DFT-r2SCAN gives Ruddlesden–Popper Sr3Ti2O7 (space group I4/mmm, No. 139) (remark: without LO-TO splitting) a highest-frequency Γ mode without LO–TO splitting of 689 cm⁻¹.
BLYP predicts that PtGe (space group P4/nmm) has an average volume per atom of 18 Å3/atom. When PtGe (Pnma) is measured, the volume is 16.14 Å³/atom (diffraction).
DFT-HSE06 predicts that BaNi3 (space group R-3m, No. 166) ([0001] axis strained by +2%, remaining dimensions unchanged) (remark: without LO-TO splitting) has a highest-frequency Γ mode without LO–TO splitting of 142 cm⁻¹.
HSE06+D3 gives HHgCl3 (space group P-1, No. 2) a computed Eg (direct) of 4.722 eV.